## WO3 (space group P4/nmm), +0.8% biaxial strain in the (001) plane
HSE06@PBE results
calculated band-gap energy: 2.21 eV
observed: WO3 (P21/c): band gap = 2.7 eV (n-type)

## Ge₂CO₆ (space group C222, #21), pressurized to 7.5 GPa
GW (G0W0 from PBE) results
calculated band-gap energy: 6.32 eV

## SnZnCdO₄ (space group Pmma, #51)
RPBE results
calculated band-gap energy: 0.51 eV

## ordered Ga₀.₂₅Al₀.₇₅N (space group P-4m2, #115)
PBEsol+D3(BJ) results
calculated band-gap energy: 3.15 eV
observed: Ga0.25Al0.75N (alloy, wurtzite, P63mc): band gap = 5.25 eV (film, 300 K, deep-UV photoluminescence)

## ordered GaP₀.₇₅As₀.₂₅ (space group Cm, #8), uniaxially strained by -1.5% along [010]
DFT-PBE results
calculated band-gap energy: 1.11 eV
observed: GaP0.75As0.25 (alloy, F-43m): band gap = 2.12 eV (300 K, indirect, single-crystal epitaxial film, optical measurement)

## PbMnNb (space group P-62m, #189)
DFT-PBE results
calculated band-gap energy: 0.00 eV

## Al₃PAs₂ (space group P3m1, #156), biaxially strained by +1.5% in the (0001) plane, cell otherwise fixed
DFT-PBE results
calculated band-gap energy: 1.47 eV

## Bi₂OS₂, 2D form
HSE06@PBE results
calculated band-gap energy: 1.30 eV

## ordered W₀.₅Mo₀.₅SSe (space group Cm, #8), biaxial ε∥ = -1.5%, (100) plane
r2SCAN+rVV10 results
calculated band-gap energy: 1.09 eV
observed: W0.5Mo0.5SSe (alloy, P63/mmc): optical gap = 1.74 eV (nanostructure, UV-Vis absorbance)

## CuInSn2 (space group P-3m1)
DFT-PBEsol results
calculated band-gap energy: 0.00 eV

## ordered LaGa₀.₅In₀.₅O₃ (space group R-3, #148)
DFT-HSE06 results
calculated band-gap energy: 5.37 eV

## layered hexagonal MoMgN₂
revPBE results
calculated band-gap energy: 0.89 eV

## BaH₂ (space group Pnma, #62)
DFT-PBEsol results
calculated band-gap energy: 2.49 eV

## fluorite HfO₂
DFT-HSE06 results
calculated band-gap energy: 5.39 eV
observed: HfO2 (phase not stated): band gap = 5.68 eV

## ordered W₀.₅Mo₀.₅S₀.₅Se₁.₅ (space group P3m1, #156), biaxial ε∥ = -3%, (0001) plane
DFT (LDA) results
calculated band-gap energy: 0.44 eV

## Ge2SbAsTe5 (space group P3m1)
revPBE results
remark: doubtful: the k-points may have missed a band edge, or a crossing of bands
calculated band-gap energy: 0.21 eV

## 4H-SiC (space group P63mc), +3% biaxial strain in the (0001) plane
AM05 results
calculated band-gap energy: 1.88 eV
observed: unstrained SiC (4H, P63mc): band gap = 3.3 eV (indirect)

## Na₂S (space group Fm-3m, #225)
PBE+D3(BJ) results
calculated band-gap energy: 2.63 eV

## delafossite InCuO₂, uniaxially strained by -2% along [0001]
DFT-r2SCAN results
calculated band-gap energy: 0.79 eV

## TaSn₂Se₃Te₃ (space group P3m1, #156)
PBE+D3(BJ) results
calculated band-gap energy: 0.00 eV

## TiSrO₃ (space group Amm2, #38), with the lattice vectors of BaTiO₃
DFT-r2SCAN results
calculated band-gap energy: 2.64 eV
observed: unstrained TiSrO3 (perovskite): band gap = 3.2 eV (indirect, approximate)

## tetragonal WSi2 (space group I4/mmm), -2% uniaxial strain along [100]
PBE+SOC results
calculated band-gap energy: 0.00 eV
observed: WSi2 (hexagonal, P6222): band gap = 0.4 eV (film, thermal gap from intrinsic region above 800 K, metastable phase, sheet resistivity vs temperature)

## AlGaYN₃ (space group P3m1, #156)
GW (G0W0 from PBE) results
calculated band-gap energy: 1.77 eV

## ordered Si₀.₅Ge₀.₅ (space group Imm2, #44), uniaxially strained by +1.6% along [100]
DFT-PBEsol results
calculated band-gap energy: 0.21 eV
observed: Si0.5Ge0.5 (alloy, amorphous): optical gap = 1.43 eV (film, hydrogenated a-Si,Ge:H, about 50 at.% Ge, magnetron sputtered, Tauc plot)